[DFT-HSE06] Ba3ZnSe4 [R-3c], uniaxial [0001] strain of -0.8%: theoretical smallest direct gap = 2.785 eV, median of the optical transition energies = 6.533 eV
[RS-DDH] 2H-tungsten diselenide, shear strain of +3.38% between the [11-20] and [1-100] directions: theoretical E_g = 1.39 eV; vs expt.: unstrained WSe2 (2H, P63/mmc): band gap = 1.3 eV (time-resolved ARPES)
[DFT-HSE06] wurtz-kesterite copper zinc silicon sulfide, under biaxial strain of -4.5% in the (001) plane: longest S bond length in the first coordination shell = 2.411 Å, out-of-plane strain ε_⊥ for the (001) orientation = 4.904 %
[DFT-r2SCAN] TaTiRu2 [Pmma], +1.5% biaxial strain in the (010) plane: lattice constant a = 4.485 Å, lattice constant b = 4.358 Å, lattice parameter c = 6.415 Å, ρ_calc = 11.42 g/cm3, average nearest-neighbor distance = 2.573 Å, minimum first-shell distance around Ta = 2.584 Å
[DFT-r2SCAN] Rb4F3Br [Pmmm], keeping the Cs4F3Br lattice: theoretical smallest direct gap = 4.670 eV
[DFT-PBEsol] AuPd2InSn4 [P-3m1]: atomic volume = 22.3 Å³/atom
[DFT-r2SCAN] ordered AlP0.5As0.5 [P1]: electron effective mass m* = 0.31 m₀
[r2SCAN+D3(BJ)] SnW2Se8 [P-3m1]: density of states within about 0.4 eV of the Fermi energy = 0.593 states/eV per atom
[LDA (VWN)] Fe5Ge [P4/mmm]: density of states within about 0.2 eV of the Fermi energy = 0.899 states/eV per atom, spin polarisation of the electronic states near the Fermi level = -34.32 %, largest single-site spin moment (m_max) = 2.507 Bohr magnetons
[DFT-r2SCAN] LaLuAl2O6 [P4/mmm]: lattice constant a = 3.722 Å, lattice parameter c = 7.441 Å, ρ_calc = 7.471 g/cm3, average nearest-neighbor distance = 2.001 Å
[HSE06+D3] carbon dioxide [Pbcn] (remark: doubtful: two programs disagree under rVV10): atomic volume = 15.6 Å³/atom; vs expt.: CO2 (Pa-3): volume = 14.82 Å³/atom (150 K, diffraction)
[DFT-PBEsol] KNaNb2Se6 [Cmm2]: ΔH_f = -0.81 eV per atom
[PBEsol+DMFT] Nb3Al4 [I4/mmm]: theoretical E_g = 0.00 eV
[MACE-MPA-0 (machine-learned potential)] CoPt2Cu5 [I4/mmm] (remark: without LO-TO splitting): top zone-centre optical mode = 229 cm⁻¹
[DFT-HSE06] HgPbSe2 [P-4m2], keeping the HgPbS2 lattice: average nearest-neighbor distance = 2.654 Å, average Se-site bond length (4 nearest neighbors) = 2.715 Å
[MACE-MPA-0 (machine-learned potential)] AlPb2NbO6 [Amm2]: atomic volume = 13.0 Å³/atom
[r2SCAN+D3(BJ)] Ar [R-3m] (remark: doubtful: two programs disagree under rVV10): atomic volume = 37.1 Å³/atom
[DFT-PBEsol] NiZn13 [C2/m]: average Ni-site bond length (12 nearest neighbors) = 2.550 Å
[DFT-r2SCAN] Ta4Re [I4/m]: ΔH_f = -0.24 eV per atom
[DFT-HSE06] PtAuSb2 [P-3m1], keeping the PtAuBi2 lattice: theoretical E_g = 0.00 eV
[DFT-HSE06] Ga4SbBi3 [P-43m] (remark: doubtful: it includes the strain energy of another functional's geometry): ΔH_f = -0.09 eV per atom
[DFT-r2SCAN] Co13Sn3 [Pm-3m]: ΔH_f = 0.08 eV per atom
[r2SCAN+D3(BJ)] TaCoTe2 [P2_1/c]: lattice constant a = 8.161 Å, lattice constant b = 6.275 Å, lattice parameter c = 7.722 Å, ρ_calc = 9.220 g/cm3, average nearest-neighbor distance = 2.532 Å, lattice parameter β (conventional cell) = 115.6 degrees; vs expt.: a = 8.152, b = 6.265, c = 7.795 Å (298 K, powder X-ray diffraction, on the paper's own axes)
[r2SCAN+D3(BJ)] Ni5AlSe2 [I4/mmm], +2.25% biaxial strain in the (001) plane, other dimensions held: average nearest-neighbor distance = 2.354 Å, minimum first-shell distance around Al = 2.488 Å, longest Al bond length in the first coordination shell = 2.558 Å